When GdLa3O (Pm-3m, cubic) is calculated with r²SCAN, the formation energy is -1.2 eV per atom.
When PbSc4Se3 (I4/mmm, tetragonal) is calculated with r²SCAN, the formation energy is -1.5 eV per atom.
When K2HgSnTe4 (I-42m) is calculated with HSE06, the formation energy is -0.7 eV per atom.
When Cs2Mg3P4Sn (Cm, monoclinic) is calculated with HSEsol, the formation energy is -0.6 eV per atom.
When TiSnO4 (Cmmm) is calculated with r²SCAN, the formation energy is -2.6 eV per atom.
We ran r²SCAN on Ag3F6Sr (Cmmm, orthorhombic) and found that its formation energy is -2.1 eV per atom.
When MoTa2Ti (Immm, orthorhombic) is calculated with r2SCAN+rVV10, the formation energy is -0.1 eV per atom.
We ran r2SCAN+rVV10 on Nd4O9Sr3 (Cc, monoclinic) and found that its formation energy is -3.4 eV per atom.
We ran r²SCAN on S4TiTl2 (Pbca, orthorhombic) and found that its formation energy is -0.9 eV per atom.
When Ca3IrO6 (R-3) is calculated with r²SCAN, the formation energy is -2.4 eV per atom.
In the lab, S2Ta (P63/mmc) shows a formation enthalpy of -354 kJ/mol (powder, Kubaschewski's thermochemical tables). We ran rev-vdW-DF2 on 2H-S2Ta and found that its formation energy is -1.1 eV per atom.
When Ag6Cd (R-3, rhombohedral) is calculated with r²SCAN, the formation energy is 0.0 eV per atom.
We ran r²SCAN on Ni7PdGe8 (P-1) and found that its formation energy is -0.3 eV per atom.
When BaCaO6Ti2 (I4mm, tetragonal) is calculated with r2SCAN+rVV10, the formation energy is -3.5 eV per atom.
Experimentally, O2Zr (phase not stated) has a formation enthalpy of -1080 kJ/mol (298 K). We ran r²SCAN on polar orthorhombic O2Zr and found that its formation energy is -3.7 eV per atom.
When MgTh (P4/nmm, tetragonal) is calculated with r²SCAN, the formation energy is 0.0 eV per atom.
We ran r²SCAN on K5Au4Cd4 (I4/m) and found that its formation energy is -0.2 eV per atom.
In the lab, Mn3Si (Fm-3m) shows a formation enthalpy of -137 kJ/mol (298 K). When Mn3Si (Fm-3m) is calculated with r²SCAN, the formation energy is -0.2 eV per atom.
We ran r²SCAN on Sc5Zr4N10 (C2/m) and found that its formation energy is -2.0 eV per atom.
When Y3Ni4Ga4 (Immm) is calculated with r²SCAN, the formation energy is -0.6 eV per atom.
When Co2NZr4 (Fd-3m, cubic) is calculated with r²SCAN, the formation energy is -0.7 eV per atom.
We ran HSE06 on SrTiTeO6 (P312) and found that its formation energy is -2.3 eV per atom.
When Au2BeGeSe4 (I-4, tetragonal) is calculated with r²SCAN, the formation energy is -0.3 eV per atom.
We ran r²SCAN on B2CoFe (Pmc21, orthorhombic) and found that its formation energy is -0.2 eV per atom.
When Sr12Co10O27 (P1) is calculated with r2SCAN+U, the formation energy is -2.2 eV per atom.
When LiSb2Te4 (R-3m, rhombohedral) is calculated with r2SCAN+rVV10, the formation energy is -0.3 eV per atom.
When GaSn3Sr4 (Pmm2, orthorhombic) is calculated with r²SCAN, the formation energy is -0.7 eV per atom.
We ran r2SCAN+rVV10 on Ba8Bi4O3 (C2, monoclinic) and found that its formation energy is -1.7 eV per atom.
We ran HSE06 on Hg4STe3 (P-43m, cubic) and found that its formation energy is -0.2 eV per atom.
We ran HSE06 on Na4O4Ti (P-1, triclinic) and found that its formation energy is -2.2 eV per atom.
We ran r2SCAN+rVV10 on Hf5Bi4 (I4/m) and found that its formation energy is -0.2 eV per atom.
We ran r²SCAN on O9Sc4Sr3 (R3, rhombohedral) and found that its formation energy is -3.5 eV per atom.